{"formula": "CoNi2RhAl4", "sg": "P4/mmm", "xc": "PET-OMat-S (machine-learned potential)", "volume [Å³/atom]": 12.4}
{"formula": "HgZnS₂", "sg": "#156", "case": "-1% biaxial strain in the (0001) plane", "xc": "Stillinger-Weber (force field)", "volume [Å³/atom]": 22.1}
{"formula": "SnGeGaSb₃Te₈", "sg": "#6", "case": "-1.2% uniaxial strain along [010]", "xc": "PBE+D3(BJ)", "volume [Å³/atom]": 28.8}
{"formula": "TiNbSi₄", "sg": "#38", "case": "-3% uniaxial strain along [001]", "xc": "PBEsol", "volume [Å³/atom]": 14.0}
{"formula": "rock-salt germanium(II) telluride", "xc": "r2SCAN", "volume [Å³/atom]": 26.6, "lab value": "volume = 26.81 Å³/atom (diffraction)"}
{"formula": "Hf₂N₂ClBr", "sg": "#25", "xc": "PET-OMat-S+D3(BJ) (machine-learned potential)", "volume [Å³/atom]": 20.0}
{"formula": "InAsOF₅", "sg": "#12", "xc": "SevenNet-0 (machine-learned potential)", "volume [Å³/atom]": 14.7}
{"formula": "MgCuO2", "sg": "Pmn21", "xc": "PET-OMat-S (machine-learned potential)", "volume [Å³/atom]": 12.0}